DFT results

Formula  Symmetry  Method  Volume [Å³/atom]  observed
Y2FeSbO7  Imma  r2SCAN+U  12.2  -
La$_2$Y$_4$O$_9$  C2/m  r2SCAN meta-GGA  14.8  -
CaBr$_2$  P-3m1  r2SCAN+rVV10  32.2  CaBr2 (Pnnm): volume 32.74 Å³/atom (diffraction)
Sr$_3$Bi$_2$Te$_3$  Pmm2  r2SCAN meta-GGA  37.4  -
Ra$_2$LaBiO$_6$  I4/m  r2SCAN meta-GGA  17.6  -
rocksalt TbN  -  DFT (PBE)  15.1  volume 15.01 Å³/atom (diffraction)
Na$_3$P$_2$S$_6$Cl  P1  r2SCAN+rVV10  24.0  -
KLaSiS$_4$  P2$_1$  HSEsol  25.5  -
NaV2H6  P4/mmm  r2SCAN meta-GGA  10.4  -
MgV$_3$O$_6$  R3  r2SCAN meta-GGA  9.9  -
L21 Ir$_2$MnAl  -  r2SCAN meta-GGA  13.7  -
Sc$_2$O$_2$S  P6$_3$/mmc  DFT (PBE)  13.7  volume 13.43 Å³/atom (diffraction)
trigonal manganese hexacyanoosmate(II)  P-31m  r2SCAN meta-GGA  14.2  -
A15 Ti$_3$Pd  -  r2SCAN meta-GGA  16.1  -
HfTa3Te6  Cm  r2SCAN+rVV10  27.3  -
RbZn$_3$ScS$_5$  R3m  HSEsol  21.0  -
α-BeSO$_4$  -  r2SCAN+rVV10  11.3  volume 11.59 Å³/atom (diffraction)
RbCu$_2$As  I4$_1$/amd  HSE06 hybrid DFT  28.3  -
TlFe$_2$F$_7$  Ima2  r2SCAN+U  14.5  -
AlOCl  Pca2$_1$  HSE06+D3  18.2  AlOCl (Pmmn): volume 16.71 Å³/atom (diffraction)
KYTi$_2$Te$_6$  P-31m  r2SCAN+rVV10  35.0  -
LiMnF$_4$  P2/c  r2SCAN+rVV10  10.4  -
Lu$_{13}$Ni$_5$  Immm  r2SCAN meta-GGA  23.1  -
RbGe$_2$Br$_3$Cl$_2$  Ama2  r2SCAN+rVV10  30.8  -
ThTl$_3$  Pm-3m  r2SCAN meta-GGA  27.7  -
YB$_2$C$_2$  P4/mbm  r2SCAN meta-GGA  10.2  -
perovskite RbYbF$_3$  -  r2SCAN+rVV10  18.4  -
Li3Mn2NiAs3  P4/nmm  r2SCAN meta-GGA  16.5  -
Hf$_3$Ni$_2$PtAl$_3$  P-62m  r2SCAN meta-GGA  16.1  -
Nb$_6$RhAu  Pm-3  r2SCAN meta-GGA  17.4  -
Tl$_4$CuO$_2$I$_2$  Ibam  r2SCAN meta-GGA  30.1  -
LuCuTe$_2$  P3m1  r2SCAN+D4  27.0  -